DFT results

Compound  Symmetry  Case  Theory  Remark  Volume [Å³/atom]  experimental value
CdMg3O4  P-4m2  -  GGA-PBE  -  13.3  -
lepidocrocite (HFeO2)  Cmcm  -  GGA-PBEsol  not the ground state; doubtful: the run may have ended in a false, metastable or unconverged electronic or spin state  8.2  volume = 9.26 Å³/atom (diffraction)
Ga3Al2As3Sb2  I-4m2  -0.75% [110] uniaxial strain  GGA-PBE  -  26.1  -
Ca2HfSnO6  Fm-3m  -  GGA-PBEsol  -  13.2  -
Cd2HgSe3  Imm2  -  GGA-PBE  -  30.2  -
Fe2PtNi  Pmmm  +3% equibiaxial strain in (001)  GGA-PBEsol  -  12.7  -
Hf2ZrVSe8  P-3m1  +1% equibiaxial strain in (0001)  PBE+D3(BJ)  -  23.2  -
rhombohedral Sb  R-3m  at 3 GPa  PET-OMAD-S (machine-learned potential)  -  27.9  Sb (R-3m) at ambient pressure: volume = 30.20 Å³/atom (diffraction)
RuCoNi2Al4  R-3m  -  SevenNet-0 (machine-learned potential)  -  12.4  -
Ta2NbW2C5  R-3m  -3% equibiaxial strain in (0001)  PET-MAD-S 1.6 (machine-learned potential)  -  10.5  -
MgZr2N3I  P4/mmm  -  GGA-PBEsol  -  15.2  -
RuNiCu2Al4  Pmmm  -  PET-OMat-S (machine-learned potential)  -  13.0  -
K2BiSbS4  C2/m  -  GGA-PBEsol  -  26.0  -
WVC2  Pmm2  +3% equibiaxial strain in (001)  MACE-MPA-0 (machine-learned potential)  -  10.2  -
CdZnS2  P3m1  -  Stillinger-Weber (force field)  -  22.1  -
NaLiBi2O6  R3  -  GGA-PBEsol  -  12.6  -
B2NAs  R3m  -  GFN1-xTB (tight binding)  -  9.7  -
BP (boron monophosphide)  P-6m2  -  GGA-PBEsol  -  10.2  BP (F-43m): volume = 11.68 Å³/atom (diffraction)
WMoSe3Te  P3m1  -  rev-vdW-DF2  -  21.7  -
HfZrNb2O8  P-4m2  -2% biaxial strain in the (001) plane  GGA-PBE  -  10.7  -
CdZn4S5  R3m  -  PET-MAD-S 1.6 (machine-learned potential)  -  20.7  -
cubic cesium thallium trichloride  Fm-3m  -  GGA-PBEsol  -  33.1  -
CdTi4P4S  I4/mmm  at 16 GPa  GGA-PBEsol  -  16.1  -
Cu2NCl  C2  -  PET-MAD-S 1.6 (machine-learned potential)  -  14.3  -